Computed values

According to MACE-MPA-0 (machine-learned potential), Sc$_{4}$Pd$_{4}$SnPb intermetallic (space group #128) has a volume of 19.7 Å³ per atom. According to HSE06, magnesium niobium oxide (Mg$_{3}$Nb$_{6}$O$_{11}$) (space group #164) ((0001) plane strained biaxially by -1.5%) has a volume of 11.5 Å³ per atom. Experiment gives unstrained Mg3Nb6O11 (P-3m1) a volume of 11.80 Å³/atom (diffraction).